Task: estimate the HSE06 hybrid DFT result for O3Sn2Zn (P2_1/m).
Answer: calculated minimum direct band gap 3.112 eV

Q: What does HSE06 hybrid DFT give for hafnon (HfO4Si)?
A: The calculated energy band gap is 7.2 eV.
In experiments on HfO4Si (amorphous), the band gap is 6.0 eV.

Task: estimate the r2SCAN meta-GGA result for NTiZr2 (Immm).
Answer: density of states within about 0.4 eV of the Fermi energy 0.678 states/eV per atom and highest zone-center phonon frequency of the computed cell 620.8 cm-1

Q: What does SevenNet-l3i5 (machine-learned potential) give for Co2MoTaW2 (Fmm2)?
A: The formation energy per atom is -0.2 eV/atom.

Q: What does DFT (PBEsol) give for CdIr4Si2Sr4Tl (I4mm)?
A: The formation energy per atom is -0.4 eV/atom.

Q: What does DFT (PBEsol) give for O4SbSc (Cmmm) (in the unit cell of ScBiO4)?
A: The calculated energy band gap is 0.9 eV.

Task: estimate the HSE06 hybrid DFT result for Y3Au2Ge (P4/mmm).
Answer: calculated energy band gap 0.0 eV

Task: estimate the MS2 result for BeCl3Cs (Cmc2_1) (remark: doubtful: it includes the strain energy of another functional's geometry).
Answer: formation energy per atom -1.8 eV/atom

Q: What does r2SCAN meta-GGA give for HfN2OTi (I4mm) (+1.6% isotropic strain within the (110) plane)?
A: The strain energy is 9.419 meV atom⁻¹ and the average in-plane normal stress (+ tensile, − compressive) is 5.901 GPa.

Task: estimate the r2SCAN meta-GGA result for zinc-blende InP (F-43m).
Answer: calculated energy band gap 1.0 eV
In experiments on InP (F-43m), the band gap is 1.35 eV (300 K).

Task: estimate the DFT (PBEsol) result for Al2CuGaLa (I4mm) (+3% (001) biaxial strain, out-of-plane dimension fixed).
Answer: density of states within about 0.2 eV of the Fermi energy 0.307 states/eV per atom, strain energy 19.37 meV atom⁻¹ and average in-plane normal stress (+ tensile, − compressive) 5.156 GPa

Task: estimate the Tersoff (force field) result for GeSi3 (I-42d) (uniaxial strain ε = -1.5% along [100]) (remark: without LO-TO splitting).
Answer: highest-frequency Γ mode without LO–TO splitting 529 cm-1
Experimentally, Si0.75Ge0.25 (diamond-type random alloy, Fd-3m) has a highest zone-centre phonon of 502 cm⁻¹ (film, 300 K, Raman scattering).